First-principles data

formula	space group	experiment	method	static permittivity
ZnIr2Te4 (zinc iridium telluride)	Fd-3m, no. 227	-	r²SCAN+rVV10	15.7
zirconium titanate	Pnc2, no. 30	ZrTiO4 (Pbcn): static permittivity = 42 (ceramic, at 7 GHz)	r²SCAN	37.9
stannic sulfide	Fd-3m, no. 227	SnS2 (P-3m1): static permittivity = 6.2 (along c)	r²SCAN+rVV10	12.5
zirconium chloride	Fdd2, no. 43	-	r²SCAN+D4	9.6
NaTlRe2O8 (sodium thallium rhenium oxide)	P-3m1, no. 164	-	r²SCAN+rVV10	5.8
rubidium diuranate	P2_1/c, no. 14	-	r²SCAN	16.5
HfGeTe4	Cmc2_1, no. 36	-	r²SCAN+rVV10	16.5
Zr3O4F4	P-43m, no. 215	-	r²SCAN	21.9
RbNbB2O6	Pmn2_1, no. 31	-	r²SCAN	10.1
cesium fluoborate	F-43m, no. 216	-	r²SCAN	4.4
NdOBr	P4/nmm	-	r²SCAN+rVV10	12.6
BaBeB2O5	C2, no. 5	-	r²SCAN+rVV10	7.4
LaMoN3	R3c	-	r²SCAN	66.9
Cs2TeSe2	Cmc2_1, no. 36	-	r²SCAN+rVV10	8.8
Sr5(PO4)3Cl	P63/m	-	r²SCAN+rVV10	9.0
CsNaS (cesium sodium sulfide)	P4/nmm, no. 129	-	r²SCAN+rVV10	8.1
TlPbBr2Cl	Cmcm, no. 63	-	r²SCAN+rVV10	18.7
arsenopyrite-type FeAsTe	-	-	r²SCAN	30.7
silver monoiodide	Cm, no. 8	AgI (sphalerite, F-43m): static permittivity = 10	r²SCAN	12.3
AgBi2S3Cl	P2_1/m, no. 11	-	r²SCAN+rVV10	73.7
BaSrNCl	P2_1/m, no. 11	-	GGA-PBEsol	23.2
NaNbO3	R3c	NaNbO3 (perovskite, Pbcm): static permittivity = 350	r²SCAN	39.7
Cs2BiReO6	R3m	-	r²SCAN	49.4
SrAgP (strontium silver phosphide)	P6_3/mmc, no. 194	-	r²SCAN	21.4
Al2S3	R-3c	-	r²SCAN	14.4
thortveitite (scandium pyrosilicate)	-	-	r²SCAN+rVV10	9.7
Mg2WRe2O12 (magnesium tungsten rhenium oxide)	C2/c, no. 15	-	r²SCAN	4.5
Nb2Pt2GaAl intermetallic	P-4m2, no. 115	-	HSE	28.1
Pb2Bi2HgSe5	R-3m	-	r²SCAN	76.0
Ba5Zr3Ti2O15	R-3m	-	r²SCAN	105.7
PbGe2Br3Cl3	P1, no. 1	-	r²SCAN+rVV10	22.2
orthorhombic barium dichloride	-	static permittivity = 11.4 (293 K, anhydrous, at 60 MHz)	r²SCAN	9.8